orthorhombic Cd₂MgS₂Se (Imm2, #44) was studied in HSE, where its longest Cd bond length in the first coordination shell equals 2.638 Å.
Y4Al3GaO12 (P-1) was studied in GGA-PBEsol, where its softest optical mode frequency at q = 0 (negative if unstable) equals 123.5 cm⁻¹.
Within PET-OMat-S (machine-learned potential), PdSn (P63/mmc) (remark: without LO-TO splitting) is found to have a highest phonon wavenumber at q = 0 (without LO–TO splitting) of 200 cm⁻¹.
orthorhombic ordered TiW₀.₅Mo₀.₅SSe₃ (Pmm2, #25) (+2% (010) biaxial strain, out-of-plane dimension fixed) was studied in rVV10, where its density of states within about 0.4 eV of the Fermi energy equals 0.608 states/eV per atom, its strain energy equals 9.487 meV atom⁻¹ and its average in-plane stress (σxx + σyy)/2 (tensile > 0) equals 3.407 GPa.
Within HSE, tetragonal AsMnOSc (P4/nmm, #129) (+0.5% biaxial strain parallel to (001)) is found to have a volume per atom of 16.3 A^3/atom.
Within BLYP+D3(BJ), monoclinic ordered SrCaSi₀.₅Ge₀.₅O₄ (C2, #5) is found to have a volume per atom of 14.6 A^3/atom.
trigonal BGa₂P₃ (P3m1, #156) was studied in GGA-PBEsol, where its softest optical mode frequency at q = 0 (negative if unstable) equals 74.83 cm⁻¹.
Kr (P63/mmc) was studied in rVV10 (remark: without LO-TO splitting), where its highest phonon wavenumber at q = 0 (without LO–TO splitting) equals 63 cm⁻¹.
monoclinic Ge₃Pb₃S₂Se₂Te₂ (Cm, #8) was studied in HSE, where its calculated VBM–CBM gap equals 1.18 eV.
Within r²SCAN, orthorhombic gold scandium fluoride (Au₂ScF₅) (Immm, #71) (under 6 GPa) is found to have a volume per atom of 13.6 A^3/atom.
AlBAs2 (P-4m2) (+0.5% biaxial strain in the (001) plane) was studied in r²SCAN, where its softest optical mode frequency at q = 0 (negative if unstable) equals 132.8 cm⁻¹, its mean phonon thermal conductivity κph at a temperature of 300 K equals 82.49 W m⁻¹ K⁻¹, its 300 K lattice thermal conductivity (LTC) transverse to the c axis equals 86.75 W m⁻¹ K⁻¹, its κL along the c axis at 300 K equals 73.96 W m⁻¹ K⁻¹ and its average lattice thermal conductivity of the isotopically pure crystal at 300 K equals 83.66 W m⁻¹ K⁻¹.
chalcopyrite silver aluminum sulfide (I-42d, #122) (+1.2% biaxial strain parallel to (110)) was studied in GGA-PBEsol, where its softest optical mode frequency at q = 0 (negative if unstable) equals 36.74 cm⁻¹.
monoclinic ordered Ba₀.₅Sr₀.₂₅Ca₀.₂₅O (P2/m, #10) was studied in MS1, where its volume per atom equals 18.5 A^3/atom.
TaTiNi2Ge4 (P4mm) (at 10 GPa) was studied in PET-OMat-S (machine-learned potential), where its softest optical mode frequency at q = 0 (negative if unstable) equals 95.84 cm⁻¹.
tetragonal ordered RbMgP₀.₅Sb₀.₅ (P4mm, #99) was studied in PET-MAD-S 1.6 (machine-learned potential), where its incompressibility equals 25 GPa.
Within HSE, monoclinic ordered ZnS₀.₆Te₀.₄ (C2, #5) (uniaxial [010] strain of -1.5%) (remark: without LO-TO splitting) is found to have a highest phonon wavenumber at q = 0 (without LO–TO splitting) of 307 cm⁻¹.
Within rVV10, C5N4 (R3c) (at 1 GPa) is found to have a volume per atom of 13.1 A^3/atom.
Within r²SCAN+D4, Ag (silver) (+1.5% biaxial strain parallel to (110)) is found to have a calculated VBM–CBM gap of 0.00 eV. In experiments on unstrained Ag (Fm-3m), the band gap is 0 eV (a metal, no gap).
tetragonal scandium titanium silicide (ScTiSi) (P4/nmm, #129) was studied in r²SCAN, where its density of states within about 0.4 eV of the Fermi energy equals 0.807 states/eV per atom.
rhombohedral TlBiS₂ (thallium bismuth sulfide) (R-3m, #166) was studied in AM05, where its E_form equals -0.50 eV atom⁻¹.
tetragonal lanthanum silver sulfide (La₅AgS₈) (I-4, #82) was studied in B1WC, where its calculated Eg (direct) equals 2.868 eV.
tetragonal sodium cadmium aluminum sulfide (NaCd₂AlS₄) (I-42m, #121) was studied in GGA-PBEsol, where its θD from the mean sound velocity equals 243.3 K.
monoclinic ClF₂Na (C2/m, #12) was studied in r²SCAN, where its softest optical mode frequency at q = 0 (negative if unstable) equals 143.8 cm⁻¹, its mean high-frequency relative permittivity equals 2.304 and its directionally averaged long-wavelength refractive index equals 1.518.
Within rVV10, rhombohedral SnS₂ (tin disulfide) (R-3m, #166) is found to have a softest optical mode frequency at q = 0 (negative if unstable) of 179.9 cm⁻¹.
Within HSE12s, rhombohedral ordered Hg₀.₂Cd₀.₈S₀.₂Se₀.₈ (R3m, #160) (remark: without LO-TO splitting) is found to have a highest phonon wavenumber at q = 0 (without LO–TO splitting) of 279 cm⁻¹.
Within SevenNet-l3i5 (machine-learned potential), Li2Cd2PSb (R3m) is found to have a Hill-averaged shear modulus GH of 16.96 GPa, an E_Hill of 44.72 GPa, a c11 of 64.70 GPa, a c12 of 32.42 GPa, a c13 of 27.54 GPa and a c33 of 65.79 GPa.
TaPd4 (I4/m) was studied in GGA-PBEsol (remark: without LO-TO splitting), where its highest phonon wavenumber at q = 0 (without LO–TO splitting) equals 205 cm⁻¹.
RbNaZnS2 (C2/c) was studied in r²SCAN (remark: without LO-TO splitting), where its highest phonon wavenumber at q = 0 (without LO–TO splitting) equals 327 cm⁻¹.
monoclinic NbAs₂ (niobium diarsenide) (C2/m, #12) (-3% biaxial strain parallel to (100)) was studied in GGA-PBEsol, where its softest optical mode frequency at q = 0 (negative if unstable) equals 124.9 cm⁻¹.
tetragonal La₂O₂Se (lanthanum oxyselenide) (I4/mmm, #139) (+0.5% biaxial strain parallel to (001)) was studied in MS1, where its volume per atom equals 20.9 A^3/atom. In the lab, unstrained La2O2Se (P-3m1) shows a volume of 20.44 Å³/atom (diffraction).
Ag2CdHfSe2Te2 (Fmm2) was studied in r²SCAN, where its E_form equals -0.57 eV atom⁻¹.
monoclinic CN₃Ta₄ (P2/m, #10) was studied in GGA-PBEsol, where its room-temperature resistivity equals 20.2 uOhm cm.